First-principles data

Formula & Space group & Case & experiment & Theory & Remark & Result \\
\hline
Li$_2$ScRhO$_4$ & #10 & cadmium substituting for lithium (site 2 of 2), 1 out of 8 & - & DFT-r2SCAN & - & computed largest energy gap near the Fermi level 1.331 eV; computed E$_{gap}$ (HOMO-LUMO) 0.000 eV \\
orthorhombic LaGaO$_3$ & #62 & - & band gap = 4.4 eV (orthorhombic perovskite) & DFT-r2SCAN & - & computed largest energy gap near the Fermi level 4.459 eV; computed E$_{gap}$ (HOMO-LUMO) 4.459 eV \\
ordered Cd$_{0.25}$Zn$_{0.75}$O & #6 & neutral missing cadmium atom (site 1 of 2), supercell size: 32 atoms & Cd0.25Zn0.75O (alloy, P63mc): band gap = 2.46 eV (film, near-band-edge luminescence) & DFT-PBEsol & doubtful: the moment doesn't fit the electron count, so bands are partly filled on this k-mesh & computed largest energy gap near the Fermi level 0.474 eV; computed E$_{gap}$ (HOMO-LUMO) 0.000 eV \\
stannite Cu2HgSiTe4 & I-42m & - & - & r2SCAN+rVV10 & - & computed largest energy gap near the Fermi level 0.273 eV; computed E$_{gap}$ (HOMO-LUMO) 0.273 eV \\
Sn$_2$F$_3$Cl & #198 & bromine substituting for chlorine, 1 out of 4 & - & DFT-HSE06 & - & computed largest energy gap near the Fermi level 4.342 eV; computed E$_{gap}$ (HOMO-LUMO) 4.342 eV \\
scheelite-type CaMoO$_4$ & #88 & - & band gap = 3.87 eV (powder, optical band gap) & DD-RSH-CAM & - & computed largest energy gap near the Fermi level 6.722 eV; computed E$_{gap}$ (HOMO-LUMO) 6.722 eV \\
Pb8S4Se3Te & P-1 & - & - & DFT-HSE06 & - & computed largest energy gap near the Fermi level 0.902 eV; computed E$_{gap}$ (HOMO-LUMO) 0.902 eV \\
CaB$_2$SnO$_6$ & #148 & - & - & DFT (LDA) & - & computed largest energy gap near the Fermi level 3.867 eV; computed E$_{gap}$ (HOMO-LUMO) 3.867 eV \\
ZrSn$_4$S$_2$Se$_8$ & #156 & - & - & HSE06+D3(BJ) & - & computed largest energy gap near the Fermi level 1.188 eV; computed E$_{gap}$ (HOMO-LUMO) 1.188 eV \\
HfCl$_2$Br$_2$ & #13 & lanthanum substituting for hafnium, 1 out of 6 & - & rVV10 & - & computed largest energy gap near the Fermi level 2.702 eV; computed E$_{gap}$ (HOMO-LUMO) 0.000 eV \\
YMn3Al4O12 & Im-3 & - & - & PBE0 & not the ground state & computed largest energy gap near the Fermi level 5.037 eV; computed E$_{gap}$ (HOMO-LUMO) 5.037 eV; largest atomic spin magnetic moment 3.826 μB \\
CsLi$_2$YBr$_6$ & #1 & - & - & DSH & - & computed largest energy gap near the Fermi level 7.564 eV; computed E$_{gap}$ (HOMO-LUMO) 7.564 eV \\
Ca$_2$MnSnSe$_4$ & #10 & neutral missing manganese atom, supercell size: 32 atoms & - & DFT-HSE06 & doubtful: the moment doesn't fit the electron count, so bands are partly filled on this k-mesh & computed largest energy gap near the Fermi level 1.776 eV; computed E$_{gap}$ (HOMO-LUMO) 0.000 eV; total magnetic moment per cell 13.25 μB; largest atomic spin magnetic moment 4.675 μB \\
wurtzite GaN & #186 & calcium substituting for gallium, 1 out of 18 & undoped GaN (wurtzite, P63mc): band gap = 3.4 eV (optical) & DFT-HSE06 & - & computed largest energy gap near the Fermi level 2.646 eV; computed E$_{gap}$ (HOMO-LUMO) 0.000 eV; total magnetic moment per cell 1 μB; largest atomic spin magnetic moment 0.165 μB \\
MgSnGe$_2$O$_6$ & #146 & gallium substituting for germanium (site 2 of 2), 1 out of 8 & - & DFT-HSE06 & - & computed largest energy gap near the Fermi level 3.552 eV; computed E$_{gap}$ (HOMO-LUMO) 0.000 eV \\
GaNbO4 & I-4 & - & - & DFT-PBEsol & - & computed largest energy gap near the Fermi level 5.117 eV; computed E$_{gap}$ (HOMO-LUMO) 5.117 eV \\
Mg$_3$BN$_3$ & #194 & - & - & CAM-B3LYP & - & computed largest energy gap near the Fermi level 5.790 eV; computed E$_{gap}$ (HOMO-LUMO) 5.790 eV \\
Sc$_2$HfSiO$_7$ & #8 & neutral missing oxygen atom (site 5 of 5), supercell size: 44 atoms & - & DFT-HSE06 & - & computed largest energy gap near the Fermi level 3.459 eV; computed E$_{gap}$ (HOMO-LUMO) 2.646 eV \\
Cd3STe2 & P3m1 & Ag substituting for Cd (next to 1 S and 3 Te), 8.33% Ag & - & DFT-HSE06 & doubtful & computed largest energy gap near the Fermi level 0.804 eV; total magnetic moment per cell 0.000 μB; largest atomic spin magnetic moment 0.000 μB \\
ordered MoS$_{1.5}$Te$_{0.5}$ & #25 & neutral hydrogen at an interstitial site, supercell size: 24 atoms & - & DFT-r2SCAN & doubtful & computed largest energy gap near the Fermi level 0.320 eV \\
tialite (Al$_2$TiO$_5$) & - & tin substituting for titanium, 1 out of 6 & - & PBE0-1/3 & - & computed largest energy gap near the Fermi level 6.630 eV; computed E$_{gap}$ (HOMO-LUMO) 6.630 eV \\
ordered Mg$_{0.6}$Hg$_{0.4}$Se & #119 & - & - & DFT (LDA) & - & computed largest energy gap near the Fermi level 0.490 eV; computed E$_{gap}$ (HOMO-LUMO) 0.490 eV \\
Sr4As2Te & I41/amd & - & - & DFT-PBEsol & - & computed largest energy gap near the Fermi level 1.176 eV; computed E$_{gap}$ (HOMO-LUMO) 1.176 eV \\
tetragonal perovskite KNbO$_3$ & - & sulfur substituting for oxygen (next to 2 Nb), 1 out of 24 & - & DFT-HSE06 & - & computed largest energy gap near the Fermi level 2.067 eV; computed E$_{gap}$ (HOMO-LUMO) 2.067 eV \\